First-principles data

Q: What does HSE06@PBE give for SnWO5 (Pmn21)?
A: The theoretical VBM–CBM gap is 2.7 eV.

Task: estimate the r²SCAN result for RhSi (P21/c) (-0.5% biaxial strain in the (100) plane).
Answer: theoretical VBM–CBM gap 0.0 eV

Task: estimate the AM05 result for titanium orthosilicate (No. 3).
Answer: theoretical VBM–CBM gap 4.0 eV

Q: What does GW (G0W0 from PBE) give for NiAs-type MgS (P63/mmc)?
A: The theoretical VBM–CBM gap is 4.9 eV.

Task: estimate the HSE06@PBE result for K₂BrI (No. 123) (under +2.25% shear between [100] and [001]).
Answer: theoretical VBM–CBM gap 4.0 eV

Q: What does HSE06 give for cubic SrVO₃ (No. 221) (spins antiparallel between neighbouring (111) planes)?
A: The theoretical VBM–CBM gap is 0.0 eV.

Experimentally, Ga0.5In0.5As (alloy, F-43m) has a band gap of 0.72 eV (polycrystal, 300 K, direct, n = 5e16 to 2.5e18 cm-3, photoconductivity).
Q: What does PBEsol give for InGaAs₂ (indium gallium arsenide) (No. 115) (same cell size and shape as InGaP₂)?
A: The theoretical VBM–CBM gap is 0.5 eV.

Task: estimate the PBEsol result for CsMn₂P₂ (cesium manganese phosphide) (No. 139) (spins antiparallel between neighbouring (100) planes).
Answer: theoretical VBM–CBM gap 0.0 eV

Q: What does PBE give for Al₃P₂As (No. 156) (under biaxial strain of -2.4% in the (0001) plane, other dimensions fixed)?
A: The theoretical VBM–CBM gap is 1.1 eV.

In the lab, unstrained InGaP2 (alloy, F-43m) shows a band gap of 1.9 eV (295 K).
Task: estimate the GW (G0W0 from LDA) result for InGaP2 (P3m1) (+2.4% biaxial strain in the (0001) plane).
Answer: theoretical VBM–CBM gap 1.0 eV

Q: What does PBEsol give for intermetallic Mn₂FeNi (No. 123)?
A: The theoretical VBM–CBM gap is 0.0 eV.

In experiments on unstrained ZrTiO4 (alloy, Pbcn), the band gap is 3.65 eV (diffuse reflectance at room temperature).
Q: What does PBEsol give for zirconium titanate (No. 65) (-0.8% (100) biaxial strain)?
A: The theoretical VBM–CBM gap is 2.1 eV.

Q: What does PBEsol give for HfVTi₂O₈ (hafnium vanadium titanium oxide) (No. 35)?
A: The theoretical VBM–CBM gap is 0.0 eV.

Task: estimate the HSE06 result for Rb₂KAlF₆ (rubidium potassium aluminum fluoride) (No. 225).
Answer: theoretical VBM–CBM gap 8.9 eV

Task: estimate the WC result for GaSBr (No. 59).
Answer: theoretical VBM–CBM gap 1.3 eV

In the lab, unstrained CsBi2 (Fd-3m) shows a band gap of 0 eV (a metal, no gap).
Task: estimate the AM05+SOC result for Laves phase CsBi₂ (same cell size and shape as RbBi₂).
Answer: theoretical VBM–CBM gap 0.0 eV

Q: What does PBE give for HfWO₅ (hafnium tungsten oxide) (No. 6)?
A: The theoretical VBM–CBM gap is 0.3 eV.

Q: What does HSE06 give for Mg₂CdZnO₄ (magnesium cadmium zinc oxide) (No. 38)?
A: The theoretical VBM–CBM gap is 3.0 eV.

Q: What does PW91 give for monoclinic aluminium niobate (under +5.4% shear between [001] and [010])?
A: The theoretical VBM–CBM gap is 3.7 eV.

Task: estimate the r²SCAN result for CsLi3S2 (P-3m1) (+2% biaxial strain in the (0001) plane, other dimensions held).
Answer: theoretical VBM–CBM gap 3.0 eV

Q: What does r2SCAN+rVV10 give for Ba2FeWO6 (Fm-3m) (+2% biaxial strain in the (001) plane)?
A: The theoretical VBM–CBM gap is 0.0 eV.

In experiments on GeO2 (rutile, P42/mnm) at ambient pressure, the band gap is 4.68 eV.
Task: estimate the PBE+SOC result for tetragonal germania (P = 12 GPa).
Answer: theoretical VBM–CBM gap 2.2 eV

Task: estimate the LDA result for GaScO₃ (gallium scandium oxide) (No. 156) (same cell size and shape as AlScO₃).
Answer: theoretical VBM–CBM gap 2.0 eV

Q: What does PBE0@PBE give for Na₂TaNbO₆ (sodium tantalum niobium oxide) (No. 146) (-1.5% (0001) biaxial strain)?
A: The theoretical VBM–CBM gap is 7.0 eV.

In experiments on TlPbI3 (Cmcm) at ambient pressure, the band gap is 2.25 eV (single crystal).
Task: estimate the HSE06 result for thallium lead iodide (No. 221) (P = 2 GPa).
Answer: theoretical VBM–CBM gap 0.9 eV

Q: What does PBE give for TaPt₂Se₄Te₂ (No. 12) (same cell size and shape as VPt₂Se₄Te₂)?
A: The theoretical VBM–CBM gap is 0.0 eV.

Experiment gives TiO2 (I41/amd) a band gap of 3.26 eV (anatase).
Q: What does HSE06 give for anatase (titania)?
A: The theoretical VBM–CBM gap is 3.5 eV.

Q: What does SCAN give for TaVN₂ (tantalum vanadium nitride) (No. 187) (P = 6 GPa)?
A: The theoretical VBM–CBM gap is 0.0 eV.

Task: estimate the HSE06+SOC result for half-Heusler TaRuSb.
Answer: theoretical VBM–CBM gap 1.2 eV

Task: estimate the HSE06 result for In4Se3S (P3m1).
Answer: theoretical VBM–CBM gap 1.3 eV

Q: What does HSE06@PBE give for Ga₃PAs₂ (No. 8) (under uniaxial strain of -1% in the [010] direction)?
A: The theoretical VBM–CBM gap is 1.3 eV.

As measured, unstrained NaCl (Fm-3m) has a band gap of 8.75 eV (at an uncertain temperature).
Task: estimate the PBE result for B1 table salt (under uniaxial strain of +2% in the [001] direction).
Answer: theoretical VBM–CBM gap 5.1 eV